Simulation summary

## Mg3SbN [R-3m]
HSE06 results
computed direct band gap: 1.80 eV
computed fundamental gap including spin–orbit effects: 1.25 eV
observed: Mg3SbN (Pm-3m): smallest direct gap 1.3 eV (film, 295 K, optical absorption onset)

## SrLa2MoO7 [P21/c]
HSE06 results
computed direct band gap: 3.91 eV
crystallographic density D_x: 6.09 g/cm^3
formation energy with respect to competing phases: 34 meV per atom

## CsBI4 [Pnma]
HSE06 results
computed direct band gap: 3.51 eV

## Ga2GeTe4 [Cm]
r2SCAN+rVV10 results
computed direct band gap: 0.47 eV

## Fe3AlO6 [Ia-3]
r2SCAN+U results
computed direct band gap: 2.22 eV

## α-quartz germanium dioxide
HSE06 results
computed direct band gap: 5.53 eV
observed: band gap 6.6 eV (hexagonal, quartz type)

## Ni14O13F2 [P-3m1]
r2SCAN+U+rVV10 results
computed direct band gap: 3.59 eV

## CaZn2P2 [P-3m1]
LAK results
computed direct band gap: 1.78 eV

## SrPb(SeO4)2 [I-4]
HSE06 results
computed direct band gap: 5.35 eV

## PbTiTeO6 [P-31c]
r2SCANh results
computed direct band gap: 2.55 eV
computed fundamental gap including spin–orbit effects: 2.51 eV
crystallographic density D_x: 6.32 g/cm^3
formation energy with respect to competing phases: -21 meV per atom

## Zn3GaN3 [P21/m]
r2SCAN results
computed direct band gap: 0.46 eV

## Mg3Be4CO2N2 [R-3m]
HSE06 results
computed direct band gap: 3.63 eV

## Cs2V2Te2S [Cmmm]
HSE06 results
computed direct band gap: 2.23 eV

## Li6Mn2ON2S [Pc]
HSE06 results
computed direct band gap: 2.01 eV

## PdGeF6 [Fm-3m]
HSE06 results
computed direct band gap: 3.82 eV
crystallographic density D_x: 3.90 g/cm^3
formation energy with respect to competing phases: 24 meV per atom

## HgMnS2 [Pna21]
HSE06 results
computed direct band gap: 2.07 eV